First-principles data

[DFT (PBEsol)] Fe4Ga4Y3 in I-43m: lattice constant a = 7.251 Å, density = 6.698 g/cm³, mean distance to the nearest neighbour = 2.501 Å, shortest distance between two atoms = 2.316 Å
[DFT (r2SCAN)] CuLa3S7Si in P63, Bi substitutional on Si, 1 in every 4 substituted: lattice constant a = 10.35 Å, lattice constant c = 5.965 Å, mean distance from the doped site to its 4 nearest neighbours = 2.553 Å, change in volume per atom = 1.757 %
[DFT (r2SCAN)] Pt4Cu2Al9 in P3m1, Hg substituting for Al (site 6 of 9), 1 in 27: lattice constant a = 4.208 Å, lattice constant c = 15.39 Å, mean distance from the doped site to its 11 nearest neighbours = 2.857 Å, change in volume per atom = 0.925 %
[DFT (r2SCAN)] ZrSn3S6Te2 in Cm: lattice constant a = 13.28 Å, lattice constant b = 7.962 Å, lattice constant c = 13.06 Å
[DFT (r2SCAN)] AuCu2Zn in I-4m2: lattice constant a = 3.777 Å, lattice constant c = 7.585 Å, density = 11.95 g/cm³, mean distance to the nearest neighbour = 2.671 Å, shortest distance between two atoms = 2.671 Å
[DFT (r2SCAN)] AlPtTi in P63/mmc (remark: doubtful: the k-mesh, or the interpolation on it, may be too coarse): lattice constant a = 4.420 Å, lattice constant c = 5.396 Å; vs experiment: a = 4.393, c = 5.484 Å (single crystal, single-crystal X-ray diffraction)
[hybrid DFT (HSE06)] NaCaClBr2 in Cmcm, I substituting for Br, 1 in 12: lattice constant a = 4.208 Å, lattice constant b = 13.69 Å, lattice constant c = 10.10 Å, mean distance from the doped site to its 2 nearest neighbours = 3.101 Å, change in volume per atom = 2.155 %
[DFT (r2SCAN)] cubic perovskite BaFeO3, Sb substitutional on Fe, 1 in every 7 substituted: lattice constant a = 3.982 Å, mean distance from the doped site to its 6 nearest neighbours = 2.001 Å, change in volume per atom = 3.276 %
[hybrid DFT (HSE06)] FePtSb2Ti2 in I-42d: lattice constant a = 6.022 Å, lattice constant c = 11.89 Å, density = 9.091 g/cm³, mean distance to the nearest neighbour = 2.558 Å, shortest distance between two atoms = 2.536 Å
[hybrid DFT (HSE06)] calcium wolframate (CaWO4) in I41/amd, Nb substitutional on W, 1 in every 6 substituted: lattice constant a = 7.402 Å, lattice constant c = 6.707 Å, mean distance from the doped site to its 4 nearest neighbours = 1.835 Å, change in volume per atom = 0.769 %
[DFT (r2SCAN)] AlF9V2 in P-3m1: lattice constant a = 5.340 Å, lattice constant c = 6.545 Å
[DFT (r2SCAN)] CoSiTa in F-43m, Mo substitutional on Ta, 1 in every 8 substituted: lattice constant a = 5.581 Å, mean distance from the doped site to its 4 nearest neighbours = 2.378 Å, change in volume per atom = -0.574 %
[DFT (r2SCAN)] C4Hf3Mo3Nb2 in P3m1, Ta substitutional on Nb (next to 3 Hf, 3 Mo and 6 Nb), 25% Ta doping: lattice constant a = 3.129 Å, lattice constant c = 19.96 Å, mean distance from the doped site to its 12 nearest neighbours = 3.089 Å, change in volume per atom = -0.150 %
[DFT (r2SCAN)] C7Ta6Ti in R-3m, Mo substitutional on Ta (site 3 of 3), 16.7% Mo doping: lattice constant a = 3.134 Å, lattice constant c = 53.70 Å, mean distance from the doped site to its 6 nearest neighbours = 2.209 Å, change in volume per atom = -0.983 %
[DFT (r2SCAN)] ordered Hf1.5Zr0.5Co in Pmc21, Rh substitutional on Co (next to 5 Hf and 2 Zr), 1 in every 8 substituted: lattice constant a = 4.409 Å, lattice constant b = 7.820 Å, lattice constant c = 6.370 Å, mean distance from the doped site to its 7 nearest neighbours = 2.732 Å, change in volume per atom = 1.246 %
[DFT (PBEsol)] Co3CuNi2S8 in R3m, Mn substitutional on Ni (4-fold site), 1 in every 4 substituted: lattice constant a = 6.568 Å, lattice constant c = 16.23 Å, mean distance from the doped site to its 4 nearest neighbours = 2.173 Å, change in volume per atom = 0.895 %